Simulation summary

beta-cristobalite SiO₂ (I4̄2d), biaxially strained by -1.5% in the (110) plane | BKS (force field) | average volume per atom 16 Å3/atom [experimental value: unstrained SiO2 (P3121): volume = 12.62 Å³/atom (diffraction)]
Lu2InN3 (P-3m1) | PBEsol | lowest Γ-point phonon frequency excluding acoustic modes (imaginary reported as negative) 84.42 1/cm | average electronic part of the relative permittivity 9.426 | orientation-averaged phonon thermal conductivity at 300 K 14.30 W m-1 K-1 | lattice thermal conductivity κ_⊥ (normal to c) at 300 K 15.81 W m-1 K-1 | lattice thermal conductivity parallel to c (300 K) 11.29 W m-1 K-1 | directionally averaged lattice thermal conductivity at 300 K without isotope scattering 14.32 W m-1 K-1
GaAl₂N₂As (I4̄m2) | PBE | average volume per atom 15 Å3/atom
TiCd (P4/nmm) | rev-vdW-DF2 | density of states N(E) averaged over approximately E_F ± 0.2 eV 0.657 states/eV per atom | mean Fermi speed 3.400 10⁵ m/s
AlBAs2 (P-4m2), +1% uniaxial strain along [100] | PBEsol on HSE06 bands + SOC (remark: doubtful) | orientation-averaged electron mobility at 300 K 246.4 cm²/(V s) | electron mobility along the stress direction at 300 K 452.0 cm²/(V s) | μ_p at 300 K (isotropic average) 714.7 cm²/(V s) | longitudinal hole mobility μ_h (along the stress, T = 300 K) 279.1 cm²/(V s) | 300 K mobility of holes averaged over directions perpendicular to the stress 932.6 cm²/(V s)
galena (PbS) (Fm3̄m), biaxially strained by +3% in the (001) plane | GW (G0W0 from PBE) | theoretical smallest direct gap 0.887 eV [experimental value: unstrained PbS (rocksalt, Fm-3m): smallest direct gap = 0.41 eV (300 K)]
BeHgZnTe₃ (P3m1) | PBE | lowest Γ-point phonon frequency excluding acoustic modes (imaginary reported as negative) 25.29 1/cm
NaSbF6 (Fm-3m) | LDA | theoretical bandgap energy 4.6 eV
Nb4Al2CN (P-3m1) | PET-MAD-S 1.6 (machine-learned potential) | bulk modulus 179 GPa
zinc-blende ZnS (F-43m), -3% biaxial strain in the (001) plane | PBEsol | shear sound speed (polycrystalline) 2.784 km/s | Θ_D (elastic) 350.4 K [experimental value: unstrained ZnS (sphalerite, F-43m): transverse speed of sound = 2.56 km/s (mean value for mineral); unstrained ZnS (zincblende, F-43m): Debye temperature = 315 K]
fcc Rh | LDA | average volume per atom 13 Å3/atom [experimental value: volume = 13.75 Å³/atom (diffraction)]
Mo (Im-3m), -0.8% biaxial strain in the (001) plane | LDA | ρλ figure of merit for basal-plane transport 5.716 10⁻¹⁶ Ω m² | ρ_0λ along c 5.715 10⁻¹⁶ Ω m²
NiSi₂ (Fm3̄m), 8 GPa | r2SCAN | ρ(300 K) 11 micro-ohm cm [experimental value: NiSi2 (Fm-3m) at ambient pressure: resistivity = 50 μΩ cm (approximate value, silicide formed at 750 C)]
Ga₂AlPAs₂ (I4̄m2) | PBEsol | bulk modulus 75 GPa
3C-SiC | PET-OMAD-S (machine-learned potential) | bulk modulus 213 GPa [experimental value: bulk modulus = 210 GPa (cubic, polycrystal, 293 K)]
Zr₂RuC (P6₃/mmc) | PET-OMat-S (machine-learned potential) | formation enthalpy -0.5 eV/atom
TiFe (Pm3̄m) | PBEsol | average volume per atom 12 Å3/atom [experimental value: volume = 13.18 Å³/atom (diffraction)]
Ti₃MoAl₂N₂ (P3m1) | LDA (remark: doubtful: it includes the strain energy of another functional's geometry) | formation enthalpy -1.3 eV/atom
CaGe₂ (P3̄m1) | PET-OMAD-S (machine-learned potential) | arithmetic mean of the Voigt and Reuss shear moduli 27.17 GPa | aggregate Young's modulus Y (VRH) 69.37 GPa | elastic stiffness coefficient c11 101.5 GPa | elastic stiffness coefficient c12 38.74 GPa | elastic stiffness coefficient c13 34.74 GPa | elastic stiffness coefficient c33 61.77 GPa
TaMo₂ (I4/mmm) | PBE | formation enthalpy -0.2 eV/atom
L12 TiPd₃, lattice fixed to that of TiZn₃ | PBEsol (remark: without LO-TO splitting) | ω_max(Γ) 225 1/cm
MgGeN₂ (P3m1), biaxially strained by +3% in the (0001) plane | PBEsol | arithmetic mean of the Voigt and Reuss shear moduli 66.47 GPa | aggregate Young's modulus Y (VRH) 166.6 GPa | elastic stiffness coefficient c11 202.1 GPa | elastic stiffness coefficient c12 72.12 GPa | elastic stiffness coefficient c13 58.74 GPa | elastic stiffness coefficient c33 230.9 GPa
CrB-type VB | PBEsol | electron-phonon interaction constant lambda 0.186 | electron mean free path at 300 K 15.40 nm
wurtzite AlN | TPSS | directional harmonic mean hole mass ⟨1/m_h*⟩⁻¹ 0.645 m0
CuAu-ordered In₀.₅Ga₀.₅P, biaxially strained by -1% in the (001) plane | PBE | average electron effective mass 0.09 m0 [experimental value: In0.5Ga0.5P (alloy, F-43m): electron mass = 0.092 m_e (film, optically detected cyclotron resonance)]
cubic ReO₃ (Pm3̄m), biaxially strained by +2.4% in the (001) plane | rev-vdW-DF2 | mean Fermi speed 7.933 10⁵ m/s | Drude plasma energy ħω_p averaged over directions 5.396 eV | ab-plane unscreened plasma frequency 5.337 eV | c-axis Drude plasma frequency 5.512 eV | ρ_0λ averaged over transport directions 13.67 10⁻¹⁶ Ω m² | ρλ figure of merit for basal-plane transport 13.69 10⁻¹⁶ Ω m² [experimental value: unstrained ReO3 (Pm-3m): plasma energy = 5.5 eV]
HfWAlC (P6̄m2) | r2SCAN | ab-plane electron-phonon resistivity at 300 K 60.81 micro-ohm cm | c-axis electron-phonon resistivity at 300 K 121.4 micro-ohm cm | electron mean free path at 300 K 2.126 nm
Cu3Au-type PdCu₃, biaxially strained by +0.8% in the (001) plane | optB86b-vdW | density of states N(E) averaged over approximately E_F ± 0.2 eV 0.377 states/eV per atom | strain-induced change in total energy 0.709 meV per atom | average of the two in-plane principal stresses (tension taken as positive) 1.167 GPa
cubic CaF₂, 4 GPa | r2SCAN | average electron effective mass 0.57 m0
cubic CdTe, biaxially strained by +1% in the (001) plane | LDA | strain-induced change in total energy 0.817 meV per atom | average of the two in-plane principal stresses (tension taken as positive) 0.437 GPa
B1 SrS | GLLB-SC | theoretical bandgap energy 4.8 eV [experimental value: band gap = 4.1 eV (298 K)]
vacancy-ordered double perovskite Rb2SnCl6 (Fm-3m) | r²SCANh | theoretical bandgap energy 3.8 eV [experimental value: optical gap = 4.42 eV (powder, diffuse reflectance)]